First-principles data

With r²SCAN+rVV10, we obtain for Al2SeS2 (Cc, No. 9) a formation energy of -1.2 eV/atom.

With r²SCAN, we obtain for Sn7Ag24Cu (Imm2, No. 44) a formation energy of 0.0 eV/atom.

Calculations on Zn2GeSe4 (I-4) with HSE06 yield a formation energy of -0.6 eV/atom.

Calculations on CaPd4P2 (P42/mnm) with r²SCAN yield a formation energy of -0.8 eV/atom.

With r²SCAN, we obtain for Cs6Ge2O7 (P21/c) a formation energy of -1.8 eV/atom.

With r²SCAN, we obtain for Cr2V2C3 (Cmcm, No. 63) a formation energy of -0.3 eV/atom.

With r²SCAN, we obtain for Sc5As4Te (Immm, No. 71) a formation energy of -1.6 eV/atom.

Calculations on Rb2AgNbS4 (Fddd) with r²SCAN+rVV10 yield a formation energy of -1.2 eV/atom.

Calculations on CaZn11 (I41/amd) with r²SCAN yield a formation energy of -0.2 eV/atom.

With r²SCAN, we obtain for Co2Re5 (R-3m, No. 166) a formation energy of 0.2 eV/atom.

Calculations on Cu40Ba4P16O (P1, No. 1) (spin-unpolarized) with r²SCAN yield a formation energy of -0.3 eV/atom.

Calculations on Nb3Sc2Si3 (Amm2, No. 38) with r²SCAN yield a formation energy of -0.7 eV/atom.

With r²SCAN, we obtain for Co4MnVSi2 (R-3m, No. 166) a formation energy of -0.5 eV/atom.

Calculations on NiWO4 (P2/c) with r²SCAN+U+rVV10 yield a formation energy of -1.9 eV/atom. When it is measured, the formation enthalpy is -1130 kJ/mol (298 K, Kubaschewski's thermochemical tables).

Calculations on CoHF3 (P21/c, No. 14) with r²SCAN+rVV10 yield a formation energy of -2.0 eV/atom.

With r²SCAN, we obtain for GaNi3Li (Pnma, No. 62) a formation energy of -0.2 eV/atom.

With r²SCAN, we obtain for Ni8Co8Si32Cl (P4/mmm, No. 123) (spin-unpolarized) a formation energy of -0.3 eV/atom.

Calculations on perovskite potassium zinc fluoride with r²SCAN yield a formation energy of -2.8 eV/atom.

With r²SCAN, we obtain for ScGaB2O6 (R-3, No. 148) a formation energy of -2.8 eV/atom.

Calculations on Bi2Sn2Sc5 (Cmce, No. 64) with r²SCAN+rVV10 yield a formation energy of -0.8 eV/atom.

Calculations on CdHg2Te2Se (Cmc21, No. 36) with HSE06+D3 yield a formation energy of -0.3 eV/atom.

Calculations on CdLi2Ge (Fm-3m, No. 225) with r²SCAN+rVV10 yield a formation energy of -0.3 eV/atom.

Calculations on Sc2Y2Ge2O (I4/mmm, No. 139) with r²SCAN yield a formation energy of -1.7 eV/atom.

Calculations on AgIn7Si4F24 (P-43m) with PBE0 yield a formation energy of -2.6 eV/atom.